Computed values

Crystal & Symmetry & experiment & Method & Computed band gap [eV] \\
\hline
V$_3$Nb$_3$Pt$_2$ & Pmm2, No. 25 & - & HSE06 hybrid DFT & 0.00 \\
TiPdSn & P63/mmc & - & HSE12 & 0.00 \\
PbSi$_3$CGe$_3$ & Amm2, No. 38 & - & HISS & 0.00 \\
ordered Ga$_{0.75}$Al$_{0.25}$N & R3m, No. 160 & Ga0.75Al0.25N (alloy, P63mc): band gap = 3.95 eV (film, 106 nm, 300 K, spectroscopic ellipsometry) & TASK & 3.27 \\